Crystal, Space group, Case, Theory, Remark, Result, experiment
NbPd₄Pt, "P2/m, no. 10", -, PBEsol, -, atomic volume 15.0 Å³ per atom, -
Hf₂InO, "R3m, no. 160", -, HSE06, -, density of states within about 0.2 eV of the Fermi energy 0.489 states/eV per atom; Fermi-surface average of vF 3.667 10⁵ m/s, -
AsAuSr₂, "R-3m, no. 166", -, PET-MAD-S 1.6 (machine-learned potential), -, E_form -1.07 eV per atom, -
CeFeGe₃, "I4mm, no. 107", -, r2SCAN+rVV10, "doubtful: the average over energy may be far from the value at the Fermi level itself, and can even change the other way", density of states within about 0.2 eV of the Fermi energy 0.858 states/eV per atom, -
BaInFeF6, P3m1, -, HSE06, -, atomic volume 15.5 Å³ per atom, -
In₂MgS₃Se, "P1, no. 1", uniaxial strain ε = +2.4% along [100], PBEsol, -, lowest zone-centre optic mode frequency (negative when imaginary) 74.69 cm^-1; ε∞ (isotropic average) 5.872; long-wavelength index of refraction (isotropic average) 2.423, -
AgY₃Zn₂, "P4/mmm, no. 123", -, r²SCAN, -, atomic volume 23.0 Å³ per atom, -
Pd₅SiSn, "P4/mmm, no. 123", -, SevenNet-0 (machine-learned potential), -, atomic volume 16.1 Å³ per atom, -
CTiZr, "R-3m, no. 166", -, PBEsol, -, resistivity ρ at 300 K 23.6 μΩ·cm, -
ordered GaSe₀.₇₅S₀.₂₅, "P6₃mc, no. 186", -2.4% biaxial strain parallel to (0001), SevenNet-0+D3(BJ) (machine-learned potential), without LO-TO splitting, ω_max(Γ) 313 cm^-1, "unstrained GaSe0.75S0.25 (alloy, P-6m2): highest zone-centre phonon 324.9 cm⁻¹ (300 K, Raman scattering)"
GeNiTa, "P6₃mc, no. 186", -, PET-OMat-S (machine-learned potential), -, Hill shear modulus 84.54 GPa; E_VRH 218.8 GPa; C11 294.8 GPa; C12 134.9 GPa; C13 113.7 GPa; C33 283.3 GPa, -
BaCaGa₂Zn₂, "P-3m1, no. 164", -, PBEsol, -, "C33 75.27 GPa; C44 23.24 GPa; direction-averaged Drude plasma frequency 3.592 eV; intraband plasma energy for polarisation parallel to the basal plane 3.672 eV; ħω_p,c 3.426 eV; direction-averaged ρλ 21.50 10⁻¹⁶ Ω m²", -
Ca2RhNiGe2, P-4m2, -, r2SCAN+rVV10, -, atomic volume 19.4 Å³ per atom, -
CGe₃Si₃Sn, "Pmm2, no. 25", -, PBEsol, -, bulk modulus B0 88 GPa, -
rhombohedral KNbO₃, "R3m, no. 160", +1% biaxial strain parallel to (11-20), r²SCAN, -, ε(0) 28.8, unstrained KNbO3 (Amm2): static permittivity 1000 (component associated with r42)
Ba2TaS2Se2, I4/mmm, -, r²SCAN, -, atomic volume 27.3 Å³ per atom, -
NbPd₂, "I4/mmm, no. 139", -, vdW-DF, -, density of states within about 0.2 eV of the Fermi energy 0.861 states/eV per atom; Fermi-surface average of vF 2.829 10⁵ m/s, -
S₅Se₃Sn₃Ta, "Pm, no. 6", -, rVV10, -, atomic volume 24.8 Å³ per atom, -
Ir₁₀NiPt, "I4/mmm, no. 139", -, SevenNet-0 (machine-learned potential), -, atomic volume 14.5 Å³ per atom, -
In₂MgS₄, "I-42m, no. 121", -, r²SCAN, doubtful, harmonic mean of the directional hole effective masses 0.618 m_e, -
AlCo₃Ni₂, "P3m1, no. 156", -, r²SCAN, -, crystallographic density Dx 7.981 g/cm³; mean NN distance 2.443 Å; a 2.550 Å; c-axis lattice parameter 11.87 Å; mean Co-site bond distance (CN = 12) 2.504 Å, -
MgSiO3, R3c, at 1.5 GPa, r²SCAN, -, calculated smallest valence-to-conduction band gap at the same k-point 6.622 eV, "MgSiO3 (enstatite, Pbca) at ambient pressure: band gap 8.8 eV (300 K, normal-incidence specular reflectance)"
Nb₃S₈Sn, "P-3m1, no. 164", -, HSE06+D3(BJ), -, E_form -0.97 eV per atom, -
CaMgN₂Rh₂, "P4/mmm, no. 123", -, PBEsol, -, atomic volume 14.1 Å³ per atom, -
CaF₆InV, "P312, no. 149", uniaxial strain ε = -0.75% along [0001], HSE06, doubtful: two programs disagree under PBEsol, c-axis lattice parameter 5.797 Å, -
Hf₃SnZn₂, "P4/mmm, no. 123", -, PET-OMat-S (machine-learned potential), -, E_form -0.18 eV per atom, -
As₂B₄InPSb₂, "P1, no. 1", -, PBEsol, doubtful, ε∞ (isotropic average) 14.17; long-wavelength index of refraction (isotropic average) 3.764, -
Ca₃O₆Sc₂, "I4/mmm, no. 139", at p = 6 GPa, PBEsol, -, atomic volume 12.9 Å³ per atom, -
high-temperature hexagonal Al₂BaO₄, -, "[1-100] axis strained by +1.5%, remaining dimensions unchanged", HSE06, -, calculated band gap Eg 5.53 eV, "Al2BaO4 (P63): optical gap 6.5 eV (roughly, at 10 K, by ultraviolet excitation spectroscopy, on a powder)"
In2Al2AsSb3, P-4m2, -, PET-OMAD-S (machine-learned potential), -, C44 31.01 GPa; ν (Hill average) 0.294; empirical Vickers hardness estimate 3.502 GPa; longitudinal sound speed in the polycrystalline material 3.986 km/s; transverse wave speed cT in a polycrystalline solid 2.151 km/s; Debye temperature from elastic constants 230.1 K, -
AgInP₂SSe₅, "P1, no. 1", -, PBEsol+D3(BJ), -, atomic volume 22.1 Å³ per atom, -
ordered BaSe₀.₈Te₀.₂, "Immm, no. 71", -, AM05, -, E_form -1.96 eV per atom, -